Calculated properties

[PBE] lithium gallium sulfide LiGaS2 [P2_1] (remark: doubtful: it includes the strain energy of another functional's geometry): energy relative to the Pna21 ordering = 45.75 meV per atom
[PET-OMAD-S (machine-learned potential)] t-Te, uniaxial strain ∥ [1-100]: +0.75%: lowest ω_opt(Γ) (< 0 if imaginary) = 74.71 1/cm
[r²SCAN] zinc phosphide ZnP4 [P2_1/c]: shear modulus (VRH average) = 40.73 GPa, VRH Young's modulus = 101.5 GPa, ν_VRH = 0.246, polycrystalline P-wave velocity = 5.950 km/s, S-wave velocity of the polycrystalline material = 3.451 km/s
[PBE] yttrium gallium aluminum oxide YGa2AlO6 [R3] (remark: doubtful): hole effective mass (harmonic mean over directions) = 2.132 mₑ
[r²SCAN] AgHgAsO3 [Cc]: electron effective mass m* = 2.43 mₑ
[PBEsol] Fe-Pt-Ni compound Fe2PtNi [P4mm], under uniaxial strain of +3% in the [001] direction, other dimensions fixed (remark: doubtful): strain-induced change in total energy = 9.811 meV per atom
[PBE] cobalt palladium silicide Co2PdSi6 [I4/mmm]: calculated band gap = 0.0 eV
[r²SCAN] Tl2MnI6O18 [R-3]: maximum local spin moment = 2.880 Bohr magnetons
[PBEsol] lanthanum oxide La2O3 [P6/mmm], initialized in the P-62m phase: mean atomic volume = 22 Å^3/atom; vs experimental value: La2O3 (Ia-3): volume = 18.62 Å³/atom (diffraction)
[r2SCAN+D3(BJ)] LiAsI4 [C2/m]: electron effective mass m* = 0.46 mₑ
[PBEsol] sodium lithium fluoride Na2Li3F5 [I4/mmm]: lowest ω_opt(Γ) (< 0 if imaginary) = -107.2 1/cm, average ε∞ = 1.980
[LDA] Co-Al compound CoAl2 [P-3m1], under an applied pressure of 2 GPa: mean atomic volume = 13 Å^3/atom
[PBE+U] tungsten titanium oxide WTiO4 [Cmmm]: electronic DOS in a window of about ±0.2 eV centered on the Fermi energy = 0.653 states/eV per atom
[LDA] CaBe2Ge2-type ThNi2P2, (100) plane strained biaxially by +2.25%: electronic DOS in a window of about ±0.2 eV centered on the Fermi energy = 0.455 states/eV per atom
[MACE-MPA-0 (machine-learned potential)] W-Tc compound W3Tc [Pm-3n]: lowest ω_opt(Γ) (< 0 if imaginary) = 79.12 1/cm
[MACE-MPA-0 (machine-learned potential)] Ti-Co-Cu compound TiCoCu2 [Pmmm]: formation energy = 0.0 eV per atom
[r2SCAN+rVV10] yttrium scandium nitride Y3Sc4N7 [Cm], (001) plane strained biaxially by -2%: calculated minimum direct band gap = 0.977 eV
[revTPSS] scandium tantalum oxide Sc3TaO7 [C222_1], (001) plane strained biaxially by +1%: electron effective mass m* = 1.48 mₑ
[PBE] lead zirconium titanium oxide Pb3ZrTi2O9 [Pmm2], (001) plane strained biaxially by -0.8%: calculated minimum direct band gap = 2.427 eV
[HSE06] aluminum gallium arsenide Al3GaAs4 [P3m1]: calculated minimum direct band gap = 1.985 eV; vs experimental value: Ga0.25Al0.75As (alloy, F-43m): smallest direct gap = 2.42 eV (300 K, Schottky barrier photoresponse)
[PET-OMat-S (machine-learned potential)] half-Heusler HfNiSn [F-43m]: shear modulus (VRH average) = 77.99 GPa, VRH Young's modulus = 195.6 GPa, elastic constant C11 = 252.3 GPa, elastic constant C12 = 72.36 GPa, elastic constant C44 = 70.87 GPa, ν_VRH = 0.254; vs experimental value: shear modulus = 65.9 GPa (half-Heusler, isotropic polycrystal, printed as c44, RUS), Young's modulus = 161.1 GPa (half-Heusler, polycrystal, hot-pressed, RUS), Poisson's ratio = 0.223 (half-Heusler, polycrystal, hot-pressed)
[PBEsol] Fe-Pt compound FePt3 [P4/mmm]: electronic DOS in a window of about ±0.4 eV centered on the Fermi energy = 0.937 states/eV per atom, maximum local spin moment = 3.192 Bohr magnetons; vs experimental value: FePt3 (Cu3Au type, Pm-3m): ordered moment = 3.3 μB (for Fe, 0 K, saturation moment)
[r2SCAN+rVV10] Au-Ag-Sn compound AuAg3Sn4 [Pmma]: electronic DOS in a window of about ±0.4 eV centered on the Fermi energy = 0.345 states/eV per atom
[PET-OMAD-S (machine-learned potential)] In3PAs2 [I-4m2]: lowest ω_opt(Γ) (< 0 if imaginary) = 48.87 1/cm